DFT results

[r²SCAN+rVV10 with independent particles and r²SCAN+rVV10's gap] rhombohedral Sb2Te3 (space group R-3m), on the r2SCAN+rVV10 structure (remark: at long wavelengths): refractive index = 6.49, birefringence = 0.656 [observed: refractive index 9 (trigonal)]
[PBEsol] AlB2-type TaB2 (space group P6/mmm): elastic constant C33 = 478 GPa, elastic constant C44 = 227 GPa, elastic constant C66 = 240 GPa
[B3LYP] B2 ScIr (space group Pm-3m): net moment = 0.00 μB per atom
[RPBE] Na3WO4Cl (space group P4/nmm): energy of formation = -2.04 eV per atom
[BLYP] altaite (PbTe): elastic constant C33 = 81.8 GPa, elastic constant C44 = 14.2 GPa, elastic constant C66 = 14.2 GPa [observed: C44 14.9 GPa (at 10 K)]
[B3LYP] GaN: static permittivity = 9.9 [observed: static permittivity 9 (300 K)]
[r²SCAN+rVV10] CsCdInTe3 (space group C2/c): theoretical band gap = 1.73 eV [observed: band gap 1.78 eV (direct)]
[PBE0] filled skutterudite CeFe4P12: lattice constant a = 7.724 Å [observed: a = 7.786 Å (filled skutterudite, cubic, single crystal, 150 K, synchrotron X-ray azimuthal scan of 002 reflection at 7161.2 eV)]
[r²SCAN+D3] Mn2SiO4 (space group Pnma) (remark: D3 may have made this false): lattice constant a = 10.467 Å, lattice constant b = 6.238 Å, lattice constant c = 4.884 Å [observed: a = 10.601 Å (polycrystal, X-ray diffraction, on the paper's own axes)]
[HSE06+D3] BiO(IO3) (space group Pca2_1): theoretical band gap = 3.68 eV [observed: optical gap 3.27 eV (indirect, hydrothermal photocatalyst powder, UV-vis diffuse reflectance Tauc)]
[vdW-DF2] K2Mg(CO3)2 (space group R-3m): lattice constant a = 5.231 Å, lattice constant c = 17.566 Å [observed: a = 5.155, c = 17.31 Å (298 K, synchrotron powder XRD)]
[LAK] AgAsSe2 (space group R-3m): lattice constant a = 3.965 Å, lattice constant c = 20.364 Å [observed: a = 3.915, c = 20.376 Å (diffraction)]
[PBEsol] BaGa2Si2O8 (space group C2/c): volume = 14.7 Å³ per atom [observed: volume 14.71 Å³/atom (diffraction)]
[PBEsol] full-Heusler Pd2HfGa: lattice constant a = 6.342 Å
[BLYP] tetragonal spinel Mn3O4: isotropic shear modulus = 45.4 GPa, isotropic Young's modulus = 119 GPa, isotropic Poisson's ratio = 0.311, elastic constant C11 = 244 GPa, elastic constant C12 = 73.9 GPa, elastic constant C13 = 72.5 GPa
[PBE0] HgIn2Te4 (space group I-42m): theoretical band gap = 1.80 eV [observed: band gap 0.9 eV (defect stannite, single crystal, 300 K, direct, E perpendicular to c, electroreflectance)]
[r²SCAN+D3] Mg10Si3O14(OH)4 (space group Pnn2): elastic constant C33 = 300 GPa, elastic constant C44 = 96.6 GPa, elastic constant C66 = 96.7 GPa
[r2SCAN] CsTa3O6(SeO3)2 (space group P-3m1): cohesive energy = 5.86 eV per atom
[SCAN] chalcopyrite LiGaTe2 (space group I-42d): volume = 29.9 Å³ per atom
[r²SCAN+rVV10] rutile MnF2 (space group P4_2/mnm): bulk modulus = 98 GPa [observed: bulk modulus 86 GPa]
[vdW-DF-cx] ZrSiS (space group P4/nmm): longitudinal speed of sound = 7.33 km/s, transverse speed of sound = 4.40 km/s, Debye temperature = 565 K
[HSEsol] Cs-I: volume = 115.0 Å³ per atom [observed: volume 111.66 Å³/atom (78 K, diffraction)]
[r2SCAN] FeSi-type CrSi: lattice constant a = 4.622 Å [observed: a = 4.629 Å (B20 (FeSi type), X-ray diffraction)]
[G₀W₀@HSE06] orthorhombic LaFeO3, on the r2SCAN+U structure: theoretical band gap = 4.27 eV